Q: What does PBE+D3(BJ) give for TaWSe4 in Cm?
A: The calculated VBM–CBM gap is 0.00 eV.

Q: What does rev-vdW-DF2 give for the (100) surface of theta-Al2O3 in C2/m (11.6 Å film)?
A: The calculated VBM–CBM gap is 4.35 eV.
When bulk Al2O3 (θ, C2/m) is measured, the band gap is 7.4 eV.

Task: estimate the HSE03 result for KLiTa2O6 in Pmm2, #25.
Answer: calculated VBM–CBM gap 3.29 eV

Q: What does DFT-LDA give for galena (PbS) in Fm-3m?
A: The calculated VBM–CBM gap is 0.00 eV.
Experimentally, it has a band gap of 0.41 eV (cubic, 298 K).

Q: What does HSE06@PBE give for CdMg4O5 in Cm?
A: The calculated VBM–CBM gap is 3.29 eV.

Q: What does DFT (PBE) give for AlYO3(11-20) in P3m1, #156 (9.9 Å thick film)?
A: The calculated VBM–CBM gap is 3.40 eV.

Task: estimate the PBE+D3(BJ) result for a 2D form of SnGeBi4Te8 in Cm, #8 (1 monolayer).
Answer: calculated VBM–CBM gap 0.25 eV

Task: estimate the HSE06 hybrid DFT result for wurtzite CdSe(10-10) (3.7 Å thick film).
Answer: calculated VBM–CBM gap 2.64 eV
Measurements on bulk CdSe (P63mc) find a band gap of 1.8 eV (295 K).

Q: What does HSE06@PBE give for a sheet of Bi4Se5Te in C2/m (2 layers)?
A: The calculated VBM–CBM gap is 0.89 eV.

Q: What does r2SCAN meta-GGA give for CSi2N4(010) in P21/m, #11 (6.9 Å thick film) (remark: doubtful: the cell isn't fully relaxed)?
A: The calculated VBM–CBM gap is 1.29 eV.

Task: estimate the rev-vdW-DF2 result for a 2D form of WMoTe4 in C2/m, #12 (1 monolayer).
Answer: calculated VBM–CBM gap 1.11 eV

Q: What does DFT (PBEsol) give for kesterite Cu2ZnSnS4 (remark: doubtful: the gap is so narrow that the bands may be crossed or inverted)?
A: The calculated VBM–CBM gap is 0.13 eV.

Q: What does RPBE give for LaCuOS(100) in P4/nmm, #129 (8.0 Å thick film)?
A: The calculated VBM–CBM gap is 1.70 eV.
In experiments on bulk LaCuOS (P4/nmm), the band gap is 3.1 eV (298 K).

Q: What does DFT-LDA give for HfMoN2(11-20) in P-6m2, #187 (4.4 Å thick film) (remark: doubtful: the gap is so narrow that the bands may be crossed or inverted)?
A: The calculated VBM–CBM gap is 0.06 eV.

Task: estimate the DFT-LDA result for B3PAsSb(11-20) in P3m1, #156 (6.8 Å thick film).
Answer: calculated VBM–CBM gap 0.24 eV

Q: What does GLLB-SC give for HfTiO4 in I-4m2, #119?
A: The calculated VBM–CBM gap is 4.42 eV.
Measurements on HfTiO4 (orthorhombic, Pbcn) find an optical gap of 3.42 eV (film, annealed, indirect allowed transition, XPS Hf:Ti 0.38:0.62, optical absorption).

Q: What does DFT-LDA give for MgZn4Se5 in Cm, #8?
A: The calculated VBM–CBM gap is 1.24 eV.

Q: What does HSE06 hybrid DFT give for Mg5S4Te in I-4m2, #119?
A: The calculated VBM–CBM gap is 2.57 eV.

Q: What does HSE06@PBE give for Ga2Al2P3As in Cm?
A: The calculated VBM–CBM gap is 1.99 eV.

Q: What does PBE+D3(BJ) give for InGa2P3(11-20) in P3m1, #156 (5.9 Å thick film)?
A: The calculated VBM–CBM gap is 0.49 eV.

Task: estimate the PW91 result for the (11-20) surface of CdZnSe2 in P3m1 (6.2 Å film).
Answer: calculated VBM–CBM gap 1.97 eV
In experiments on bulk CdZnSe2 (alloy, F-43m), the band gap is 2.1 eV (experimental value quoted from Adachi's 2009 compilation).

Task: estimate the DFT-LDA result for a 2D form of BiSbTe3 in R3m, #160 (1 monolayer).
Answer: calculated VBM–CBM gap 0.82 eV

Task: estimate the PBEsol+D3 result for rutile MgF2(100) in P42/mnm, #136 (4.7 Å thick film).
Answer: calculated VBM–CBM gap 6.40 eV
In the lab, bulk MgF2 (P42/mnm) shows an optical gap of 11.8 eV (single crystal).

Q: What does HSE06@PBE give for MoSSe in Cm, #8?
A: The calculated VBM–CBM gap is 1.28 eV.
Experimentally, MoSSe (P3m1) has an optical gap of 1.78 eV (film, 1 layer, 0 K, photoluminescence of the neutral exciton).

Task: estimate the HSE06 hybrid DFT result for Ge2STe in Cm, #8.
Answer: calculated VBM–CBM gap 0.74 eV

Q: What does HSE06 hybrid DFT give for LaCu2InO4(010) in C2/m, #12 (9.1 Å thick film)?
A: The calculated VBM–CBM gap is 2.47 eV.

Q: What does PBE+D3(BJ) give for AlBNAs in P-6m2, #187?
A: The calculated VBM–CBM gap is 0.00 eV.

Q: What does HSE06@PBE give for Mg3HgZn4S8 in R3m, #160?
A: The calculated VBM–CBM gap is 2.88 eV.

Task: estimate the HSE06@PBE result for ZnSnO3(100) in C2/m, #12 (12.6 Å thick film).
Answer: calculated VBM–CBM gap 2.23 eV
In the lab, bulk ZnSnO3 (R-3) shows an optical gap of 3.7 eV (at an unstated temperature, by optical absorption).

Task: estimate the DFT (PBE) result for the (11-20) surface of PtIr in R-3m (8.2 Å film).
Answer: calculated VBM–CBM gap 0.00 eV

Task: estimate the DFT (PBEsol) result for BaPbTi2O6 in I4mm.
Answer: calculated VBM–CBM gap 1.91 eV

Q: What does DFT (PBEsol) give for Ba2ZrTaO6 in Fm-3m, #225?
A: The calculated VBM–CBM gap is 0.00 eV.